First-principles data

With DFT (PBEsol), we obtain for SiO2 (space group P1) (-1.2% biaxial strain in the (001) plane) a lattice constant a of 4.879 Å, a lattice constant b of 7.027 Å, a lattice constant c of 7.183 Å, a density of 1.952 g/cm³, a mean distance to the nearest neighbour of 1.620 Å and a shortest distance from Si to its first shell of neighbours of 1.608 Å. Experiment gives unstrained SiO2 (α-tridymite, triclinic (pseudo-orthorhombic), P1) a density of 2.281 g/cm³.
With MACE-MPA-0 (machine-learned potential), we obtain for orthorhombic Fe4Sr4O11 (space group No. 65) (-1% uniaxial strain along [001]) an energy relative to the unstrained cell of 0.906 meV/atom and a uniaxial stress, positive in tension of -2.272 GPa.
With WC, we obtain for tetragonal Sn2Pd2Eu (space group No. 129) a net moment of 1.38 μB per atom.
With PET-OMat-S+D3(BJ) (machine-learned potential), we obtain for ZrSiC2 (space group P3m1) a lowest optical phonon at the zone centre (negative if imaginary) of -28.58 cm⁻¹.
Calculations on NaCl-type strontium telluride with DFT (r2SCAN) yield a hole mass (harmonic mean over directions) of 0.383 m_e.
With PET-OMat-S (machine-learned potential), we obtain for Li2MgSiGe2 (space group R3m) an energy of formation of -0.15 eV per atom.
With DFT (r2SCAN), we obtain for Ga3Ge2 (space group P4/mbm) a volume of 19.3 Å³ per atom.
Calculations on cubic Pb2ScAsO6 (space group No. 225) with hybrid DFT (HSE06) yield a calculated smallest direct gap of 4.287 eV.
With DFT (PBE), we obtain for a nanosheet of In2BiSbTe6 (+2% uniaxial strain along a shortest lattice vector, other dimensions held) (remark: doubtful: the gap is so narrow that the bands may be crossed or inverted) a calculated band gap of 0.08 eV.
Calculations on orthorhombic ordered W0.5Mo0.5O3 (space group No. 35) with DFT (PBEsol) yield a lowest optical phonon at the zone centre (negative if imaginary) of 73.13 cm⁻¹.
With SevenNet-l3i5 (machine-learned potential), we obtain for tetragonal FeMnLa2O6 (space group No. 123) a lowest optical phonon at the zone centre (negative if imaginary) of -68.85 cm⁻¹.
With DFT (PBEsol), we obtain for hexagonal PbAlCr4C2 (space group No. 187) (on the lattice of Cr4AlGeC2) a net moment of 0.10 μB per atom.
With DFT (PBEsol), we obtain for monoclinic GaLiSiO4 (space group No. 12) (at 8 GPa) a longest distance from O to its first shell of neighbours of 1.681 Å and a change in volume of -5.084 %.
Calculations on cubic GaFe4S8 (space group No. 216) with DFT (PBE) (remark: not the ground state) yield a net moment of 0.54 μB per atom.
With DFT (LDA), we obtain for monoclinic Ge2Sn2S3Se (space group No. 8) a volume of 22.1 Å³ per atom.
With HSE06@PBE, we obtain for monoclinic aluminium niobate (space group No. 12) a calculated band gap of 5.56 eV.
With DFT (PBEsol), we obtain for rhombohedral AlBi2ScO6 (space group No. 146) (+1% biaxial strain in the (0001) plane) a volume of 12.4 Å³ per atom.
Calculations on high-temperature hexagonal CsCuCl3 (space group P63/mmc) with DFT (PBE) yield an energy of formation of -1.13 eV per atom.
Calculations on trigonal MoWS2Se2 (space group No. 156) with HSE06@PBE yield a calculated band gap of 1.09 eV. Measurements on MoWS2Se2 (alloy, P63/mmc) find an optical gap of 1.74 eV (nanostructure, UV-Vis absorbance).
With rev-vdW-DF2, we obtain for rhombohedral HfSiC2 (space group No. 160) (-2% biaxial strain in the (0001) plane) an energy relative to the unstrained cell of 11.31 meV/atom and a mean in-plane stress, positive in tension of -7.148 GPa.
Calculations on tetragonal Mg3S2Se (space group No. 119) with PET-MAD-S 1.6 (machine-learned potential) yield a shear modulus (Hill average) of 19.63 GPa, a Young's modulus (Hill average) of 52.54 GPa, an elastic constant C11 of 87.15 GPa, an elastic constant C12 of 28.43 GPa, an elastic constant C13 of 46.85 GPa and an elastic constant C33 of 67.97 GPa.
With PET-OMat-S (machine-learned potential), we obtain for trigonal Ti2ZrN3 (space group No. 164) (at 7.5 GPa) a volume of 10.2 Å³ per atom.
Calculations on bcc iron (space group No. 229) with revPBE yield a bulk modulus of 173 GPa. As measured, it has a bulk modulus of 160 GPa (approximate).
With DFT (PBE), we obtain for orthorhombic Co4RuSi10 (space group No. 71) a longest distance from Co to its first shell of neighbours of 2.336 Å.